Compound & Symmetry & experiment & Functional & Heat of formation [eV atom⁻¹] \\
\hline
AlCuZr & Imma & - & r2SCAN & -0.46 \\
La3Ni2O7 & Cmcm & - & r2SCAN & -2.78 \\
GaN$_3$Sr$_3$ & P6$_3$/m & - & r2SCAN & -0.80 \\
hafnon (hafnium(IV) silicate) & - & formation enthalpy -2050 kJ/mol (powder, 298 K, drop solution calorimetry) & r2SCAN+U & -3.55 \\
α-cadmium diphosphide & - & - & r2SCAN & -0.20 \\
CoHf$_2$In & C2/m & - & r2SCAN & -0.29 \\
Ag2NiCl4 & Cmmm & - & HSE06 & -0.87 \\
C14 Mn$_2$Ti & - & formation enthalpy -87 kJ/mol (give or take 0.023, at 298 K, by drop calorimetry) & r2SCAN & -0.13 \\
As$_2$K$_2$Se$_6$Sn & P-3 & - & r2SCAN+rVV10 & -0.66 \\
Ga$_2$MoNi$_9$ & P4/mmm & - & r2SCAN & -0.21 \\
In8BiP7 & F-43m & - & r2SCAN+rVV10 & -0.27 \\
Ga$_2$MgN$_4$Si & I-42m & - & r2SCAN & -0.97 \\
Al$_3$O$_{12}$V$_2$Y$_3$ & Ia-3d & - & r2SCAN+U & -3.44 \\
B$_8$Nb$_7$Ru$_6$ & P6/m & - & r2SCAN & -0.67 \\
H$_2$KNaO$_2$ & I4/mcm & - & r2SCAN & -1.43 \\
LaSi (lanthanum monosilicide) & Cmcm & LaSi (Pnma): formation enthalpy -130 kJ/mol (298 K) & r2SCAN & -0.81 \\
Ba$_3$O$_4$P$_2$Se$_4$ & P-1 & - & r2SCAN & -2.23 \\
MgO & Fm-3m & formation enthalpy -601.7 kJ/mol, or -3.1181 eV/atom (298.15 K, coarse-grained) & SCAN & -3.03 \\
Ca2P2O7·2H2O & P-1 & - & r2SCAN+rVV10 & -2.35 \\
Mn$_2$NbNiP$_2$ & Pmc2$_1$ & - & r2SCAN & -0.72 \\
MnNbSi & P-62m & - & revTPSS & -0.68 \\
ullmannite-type IrSbSe & P213 & - & HSE06 & -0.65 \\
Cs2NaAl3F12 & R-3m & - & r2SCAN & -3.67 \\
Cu2CdSnSe3S & Cm & - & HSE06+D3 & -0.46 \\